Computed values

Task: estimate the OFR2 result for AlNZr₂ (R3̄m, rhombohedral).
Answer: mean atomic volume 16 Å3/atom

Task: estimate the MACE-MPA-0 (machine-learned potential) result for AlRh₂Si (P4/mmm, tetragonal).
Answer: minimum optical phonon frequency ω_min at the Γ point (imaginary modes negative) 65.97 cm^-1

Q: What does r2SCAN meta-GGA give for CsIrTe₂ (R3̄m, rhombohedral) (uniaxially strained by +1.5% along [0001])?
A: The mean atomic volume is 31 Å3/atom.

Q: What does PBE0+SOC give for OsSb₄Si₄ (P1, triclinic)?
A: The theoretical direct band gap is 2.142 eV.

Task: estimate the HSE06 hybrid DFT result for Al₄AsP₃ (Pmm2, orthorhombic).
Answer: mean atomic volume 21 Å3/atom

Q: What does PET-MAD-S 1.6 (machine-learned potential) give for AlAs₃Ga₂ (P3̄m1, trigonal)?
A: The mean atomic volume is 19 Å3/atom.

Task: estimate the DFT-LDA result for Ge₂STe (R3m, rhombohedral) (at 6 GPa).
Answer: theoretical E_gap 0.0 eV

Task: estimate the HSE06 hybrid DFT result for HfO₃Pb (R3m, rhombohedral) ((0001) biaxial strain, ε = -2.25%).
Answer: theoretical E_gap 4.1 eV
Measurements on unstrained HfO3Pb (perovskite, Pbam) find a band gap of 3.4 eV (optical measurement).

Task: estimate the WC result for GaHf₃Ni₂ (P4/mmm, tetragonal).
Answer: DOS within ~0.2 eV of E_F 0.751 states/eV per atom

Q: What does LDA+U give for Cl₄Rb₂Zn (I4/mmm, tetragonal) (constrained to the Rb₂CdCl₄ lattice)?
A: The average electronic part of the relative permittivity is 2.762, the mean long-wavelength refractive index is 1.662 and the optical birefringence (extraordinary minus ordinary) is -0.061.

Q: What does AM05 give for Pb3Zr2SnO9 (P3m1)?
A: The theoretical direct band gap is 3.059 eV.

Task: estimate the r2SCAN meta-GGA result for Al₄Bi₂PSb (I4̄, tetragonal).
Answer: density 5.013 g/cm^3, ⟨d_NN⟩ 2.526 Å, lattice constant a 6.093 Å, c-axis lattice parameter 12.11 Å and mean bond length between the Al site and its 4 nearest neighbours 2.639 Å

Task: estimate the PET-OMAD-S (machine-learned potential) result for CuFSrTe (P4/nmm, tetragonal).
Answer: minimum optical phonon frequency ω_min at the Γ point (imaginary modes negative) 19.14 cm^-1

Task: estimate the MACE-MPA-0 (machine-learned potential) result for Al₂As₅Ga₂In₂Sb (P1, triclinic).
Answer: B_0 58 GPa

Task: estimate the PET-OMat-S (machine-learned potential) result for AuGa5Te8 (P-42m).
Answer: mean atomic volume 32 Å3/atom

Q: What does PET-OMat-S (machine-learned potential) give for Ag₂PbSe₂ (I4/mmm, tetragonal)?
A: The elastic stiffness coefficient c44 is 4.60 GPa, the Hill-averaged Poisson ratio is 0.393, the polycrystalline P-wave velocity is 2.912 km/s, the transverse acoustic velocity v_T in polycrystalline form is 1.223 km/s and the θ_D^el is 143.3 K.

Q: What does HSE06 hybrid DFT give for Hg3SeTe2 (Imm2)?
A: The theoretical E_gap is 0.0 eV.

Task: estimate the DFT (PBEsol) result for LuNO₂Ti (I2₁2₁2₁, orthorhombic).
Answer: minimum optical phonon frequency ω_min at the Γ point (imaginary modes negative) -42.59 cm^-1, average electronic part of the relative permittivity 8.042 and mean long-wavelength refractive index 2.836

Q: What does r2SCAN-L give for InOSc₃ (Pm3̄m, cubic)?
A: The DOS within ~0.2 eV of E_F is 0.696 states/eV per atom.

Task: estimate the r2SCAN meta-GGA result for 3R-CuO₂Sc.
Answer: formation enthalpy -2.6 eV/atom

Task: estimate the SG4 result for Nb₂Ti₃Zn (Cmmm, orthorhombic).
Answer: DOS within ~0.2 eV of E_F 1.346 states/eV per atom

Q: What does MACE-MPA-0 (machine-learned potential) give for LaNPZn (R3m, rhombohedral) (remark: doubtful: it relaxed to a cell whose proportions differ from the given one's by over 8%)?
A: The minimum optical phonon frequency ω_min at the Γ point (imaginary modes negative) is 68.68 cm^-1.

Q: What does r2SCAN meta-GGA give for Ag2HgSiS2Se2 (Fmm2)?
A: The minimum optical phonon frequency ω_min at the Γ point (imaginary modes negative) is 11.77 cm^-1.

Task: estimate the PET-MAD-S 1.6 (machine-learned potential) result for alpha-O₂Pb (+2.4% [001]/[100] shear strain) (remark: without LO-TO splitting).
Answer: maximum zone-center phonon frequency (no LO-TO splitting) 621 cm^-1
Experiment gives unstrained O2Pb (P42/mnm) a highest zone-centre phonon of 653 cm⁻¹ (Raman).